According to r2SCAN meta-GGA, Ag<sub>2</sub>BaGeCl<sub>6</sub> (No. 146) has an E<sub>f</sub> of -1.35 eV atom⁻¹.
According to DFT-LDA, Zr<sub>3</sub>S<sub>2</sub>SeTe<sub>3</sub> (No. 8) (under 6 GPa pressure) has a density of electronic states g(E) within roughly 0.2 eV on either side of the Fermi level of 0.541 states/eV per atom.
According to DD-RSH-CAM, NaLiZnS2 (P3m1) has a theoretical lowest direct band-gap energy E<sub>dir</sub> of 3.840 eV. As measured, NaLiZnS2 (alloy, P-3m1) has a band gap of 3.41 eV (UV-Vis transmission).
At the r2SCAN meta-GGA level, MnRu<sub>2</sub>Al (No. 166) shows a density of electronic states g(E) within roughly 0.4 eV on either side of the Fermi level of 0.505 states/eV per atom, a frequency of the highest optical mode at Γ in the computed cell of 345.5 cm-1 and a maximum site-projected spin moment of 3.029 μB.
According to HSE03, ordered Pd<sub>4</sub>Sn<sub>0.5</sub>Ge<sub>0.5</sub> (No. 12) has an average volume per atom of 16.7 Å³ per atom.
At the HSE06 hybrid DFT level, Tl2HSBr (P21/m) (-2% uniaxial strain along [100]) shows a theoretical band gap of 2.41 eV.
At the PET-OMAD-S (machine-learned potential) level, Ag<sub>3</sub>InGa<sub>2</sub>O<sub>6</sub> (No. 12) shows a Voigt–Reuss–Hill shear modulus of 43.60 GPa, a Young's modulus (Voigt–Reuss–Hill average) of 118.3 GPa, a frequency of the highest optical mode at Γ in the computed cell of 628.3 cm-1, an AgInO<sub>2</sub>–AgGaO<sub>2</sub> mixing energy (R-3m endmembers as reference) of 12.37 meV atom⁻¹, a Poisson's ratio (Hill) of 0.356 and a polycrystalline longitudinal sound velocity of 5.173 km s⁻¹.
According to DFT (PBEsol), Ga<sub>2</sub>AlPAs<sub>2</sub> (No. 119) has an E<sub>f</sub> of -0.37 eV atom⁻¹.
At the r2SCAN meta-GGA level, double perovskite Ba<sub>2</sub>YSbO<sub>6</sub> shows an E<sub>f</sub> of -2.96 eV atom⁻¹.
At the HISS level, NiSnIn (No. 74) shows a density of electronic states g(E) within roughly 0.2 eV on either side of the Fermi level of 0.305 states/eV per atom.
According to DFT (PBEsol), HfZrZn2 (P4/mmm) has a mass per unit volume of 9.468 g cm⁻³, a mean nearest-neighbor separation of 2.824 angstrom, a lattice constant a of 3.273 angstrom, a unit-cell edge length c of 6.556 angstrom and a ⟨d<sub>NN</sub>⟩ (Zn site, 12-fold coordination) of 2.975 angstrom.
At the PET-OMat-S (machine-learned potential) level, Sc2NS (P63/mmc) shows a lowest Γ-point phonon frequency excluding acoustic modes (imaginary reported as negative) of 124.1 cm-1.
At the DFT (PBEsol) level, Ti<sub>3</sub>PtZn<sub>2</sub> (No. 164) shows an average volume per atom of 15.1 Å³ per atom.
At the r2SCAN meta-GGA level, α-Ti<sub>3</sub>C<sub>2</sub>Al shows a mass per unit volume of 4.252 g cm⁻³, a mean nearest-neighbor separation of 2.230 angstrom, a lattice constant a of 3.069 angstrom, a unit-cell edge length c of 18.63 angstrom and a ⟨d<sub>NN</sub>⟩ (Al site, 12-fold coordination) of 2.983 angstrom. Measurements on it find a density of 4.21 g/cm³ and a = 3.072 Å (hexagonal MAX phase (312), synchrotron powder XRD).
According to DFT (PBEsol), MnGaP<sub>2</sub>O<sub>8</sub> (No. 5) (using the AlGaP<sub>2</sub>O<sub>8</sub> cell parameters) has a magnetization M of 0.33 μB per atom.
At the HSE06+D3 level, ScBrI<sub>2</sub> (No. 12) (under 6 GPa pressure) shows a lowest Γ-point phonon frequency excluding acoustic modes (imaginary reported as negative) of 45.40 cm-1.
According to r2SCAN meta-GGA, Hf<sub>2</sub>CN (No. 59) has a density of electronic states g(E) within roughly 0.2 eV on either side of the Fermi level of 0.182 states/eV per atom.
At the r2SCAN+SOC level, LaYSe<sub>3</sub> (No. 62) shows a theoretical lowest direct band-gap energy E<sub>dir</sub> of 2.143 eV.
According to B3LYP, Pb3ZnSe2Te2 (R3m) has a theoretical lowest direct band-gap energy E<sub>dir</sub> of 1.373 eV.
According to MACE-MPA-0 (machine-learned potential), Ba10CaLa (I4/mmm) has a lowest Γ-point phonon frequency excluding acoustic modes (imaginary reported as negative) of 27.79 cm-1.
According to r2SCAN meta-GGA, SiSSe (No. 9) has a theoretical band gap of 3.15 eV.
According to DFT (PBEsol), KSc<sub>2</sub>NbO<sub>6</sub> (No. 146) (using the KLu<sub>2</sub>NbO<sub>6</sub> cell parameters) (remark: without LO-TO splitting) has a highest optical phonon frequency at Γ of 665 cm-1.
At the DFT (PBEsol) level, Au2Ge2BiSb (Pm) (+0.5% uniaxial strain along [001]) shows an average volume per atom of 22.3 Å³ per atom.
At the r2SCAN meta-GGA level, Nb6C2ON3 (Cm) (+1.2% biaxial strain in the (001) plane) (remark: without LO-TO splitting) shows a highest optical phonon frequency at Γ of 700 cm-1.